Calculated properties

| compound | symmetry | system | functional | remark | result | expt. |
|---|---|---|---|---|---|---|
| tetragonal Lu2 O4 Zn1 | I4/mmm | - | MACE-MPA-0 (machine-learned potential) | without LO-TO splitting | top zone-centre optical mode 768 cm-1 | - |
| Mo6PbS8 | R-3 | +2.4% biaxial strain in the (0001) plane | GGA-PBEsol | - | energy relative to the unstrained structure 8.342 meV/atom; average in-plane normal stress (+ tensile, − compressive) 2.914 GPa | - |
| trigonal Co1 Mn1 Ni1 | P3m1 | - | r²SCAN | - | density of states within about 0.2 eV of the Fermi energy 0.902 states/eV per atom; average vF 3.129 10⁵ m/s; spin polarisation near the Fermi level -70.55 %; highest spin moment of any atom 3.519 Bohr magnetons | - |
| NaRhGe3 | I4mm | - | PET-OMat-S (machine-learned potential) | - | Voigt–Reuss–Hill shear modulus 14.02 GPa; Hill Young's modulus EH 39.43 GPa; elastic stiffness constant C11 78.14 GPa; elastic stiffness constant C12 56.85 GPa; elastic stiffness constant C13 69.39 GPa; elastic stiffness constant C33 109.3 GPa | - |
| CuPt-ordered In0.5Ga0.5P | - | - | GW (G₀W₀@PBE) | - | computed Eg (direct) 1.463 eV | band gap 1.8 eV (spontaneously ordered sample, approximate value) |
| 6H-SiC | P6_3mc | under biaxial strain of +1.5% in the (0001) plane | GGA-PBEsol | - | cell volume per atom 10.6 A^3/atom | unstrained SiC (6-layer polytype, P63mc): volume 10.36 Å³/atom (diffraction) |
| tetragonal O6 Sn2 Ti1 Zr1 | P4/mmm | - | GGA-PBEsol | - | computed bandgap energy 1.11 eV | - |
| wurtzite GaP | - | under biaxial strain of -1.5% in the (0001) plane | AM05 | - | effective mass of electrons 0.32 mₑ | GaP (F-43m): electron mass 0.25 m_e (n-type, cyclotron mass, B along [100], pulsed-field cyclotron resonance) |
| Pd2SnGe | Pmn21 | - | rVV10 | - | density of states within about 0.2 eV of the Fermi energy 0.285 states/eV per atom | - |
| Y2CdS4 thiospinel | - | under biaxial strain of -3% in the (001) plane | r²SCAN | without LO-TO splitting | top zone-centre optical mode 345 cm-1 | - |
| perovskite-type RbNbO3 | Amm2 | - | GW (G₀W₀@PBEsol) | - | computed Eg (direct) 4.763 eV | - |
| tetragonal Co4 Mn5 Ni1 | P4/mmm | - | MACE-MPA-0 (machine-learned potential) | - | Voigt–Reuss–Hill shear modulus 95.64 GPa; Hill Young's modulus EH 242.1 GPa; elastic stiffness constant C11 246.0 GPa; elastic stiffness constant C12 134.5 GPa; elastic stiffness constant C13 134.1 GPa; elastic stiffness constant C33 252.2 GPa | - |
| Pd | - | under biaxial strain of -2% in the (001) plane | GFN1-xTB (tight binding) | - | cell volume per atom 15.8 A^3/atom | unstrained Pd (Fm-3m): volume 14.75 Å³/atom (diffraction) |
| monoclinic Cd1 Cl4 Ni1 | C2/m | uniaxially strained by +2.4% along [010], zero transverse strain | r2SCAN+rVV10 | - | highest spin moment of any atom 1.627 Bohr magnetons | - |
| In2BSb3 | P-3m1 | - | GGA-PBEsol | - | density of states within about 0.2 eV of the Fermi energy 0.443 states/eV per atom | - |
| cubic perovskite CsCaF3 | - | under biaxial strain of -2% in the (001) plane | GGA-PBEsol | - | cell volume per atom 17.5 A^3/atom | - |
| trigonal Nb1 S5 Se3 W3 | P3m1 | - | optB88-vdW | - | cell volume per atom 19.9 A^3/atom | - |
| monoclinic S4 Sn1 Zr1 | P2/m | under uniaxial strain of -2% in the [001] direction | HSE | - | computed bandgap energy 0.70 eV | - |
| scheelite SrWO4 | I4_1/a | - | MS2 | doubtful: it includes the strain energy of another functional's geometry | E_form -2.67 eV atom⁻¹ | formation enthalpy -398.3 kcal/mol (298 K) |
| Sn2Si3Ge5 | I-4m2 | - | revPBE | - | computed bandgap energy 0.15 eV | - |
| hexagonal Ti | P6/mmm | (10-10) plane strained biaxially by +3%, remaining dimensions unchanged | GFN1-xTB (tight binding) | without LO-TO splitting | top zone-centre optical mode 258 cm-1 | - |
| Mo2S3Se | P3m1 | +3.6% shear strain between [11-20] and [0001] | DFT-LDA | doubtful | effective mass of electrons 0.53 mₑ | - |
| β-NaS | - | under biaxial strain of +0.5% in the (0001) plane | GGA-PBEsol | - | cell volume per atom 21.7 A^3/atom | unstrained NaS (R-3m): volume 26.23 Å³/atom (diffraction) |
| rhombohedral B1 Ga1 N1 Sb1 | R3m | at 9 GPa | PET-MAD-S 1.6 (machine-learned potential) | - | cell volume per atom 14.1 A^3/atom | - |
| orthorhombic ordered Ta0.5Nb0.5N | Ama2 | under biaxial strain of -1.6% in the (100) plane | GGA-PBE | - | lattice parameter a 5.816 Å; b-axis lattice constant 5.816 Å; unit-cell edge length c 10.08 Å; ρ 11.76 g/cc; average nearest-neighbor distance ⟨dNN⟩ 2.215 Å; shortest Ta–neighbor distance in the first coordination shell 2.211 Å | - |
| SnHgS2 | P-4m2 | - | DFT-LDA | - | cell volume per atom 28.3 A^3/atom | - |
| CoPt3GeSi3 | Pm | - | SevenNet-0 (machine-learned potential) | without LO-TO splitting | top zone-centre optical mode 355 cm-1 | - |
| tetragonal Ba1 Ca1 Hf2 O6 | P4/mmm | - | SCAN | - | computed Eg (direct) 4.158 eV | - |
| high quartz (SiO2) | - | under uniaxial strain of -0.5% in the [0001] direction | non-SCC DFTB (tight binding) | without LO-TO splitting | top zone-centre optical mode 1212 cm-1 | unstrained SiO2 (P42/mnm): highest zone-centre phonon 966.2 cm⁻¹ (Raman) |
| monoclinic In1 N2 Ti1 | C2/m | under uniaxial strain of +0.5% in the [010] direction | MACE-MPA-0 (machine-learned potential) | - | energy relative to the unstrained structure 0.198 meV/atom; applied uniaxial stress (σ > 0 for tension) 1.085 GPa | - |
| rhombohedral La1 O6 Ru1 Sr2 | R-3 | under biaxial strain of -1.5% in the (11-20) plane | MACE-MPA-0 (machine-learned potential) | - | energy relative to the unstrained structure 3.926 meV/atom; average in-plane normal stress (+ tensile, − compressive) -2.834 GPa | - |
| beta-HgS | F-43m | on the lattice of CdS | AM05+SOC | doubtful: the gap is so narrow that the bands may be crossed or inverted | computed Eg (direct) 0.105 eV | HgS (F-43m): optical gap 0.54 eV (film, absorption edge from transmission and reflection) |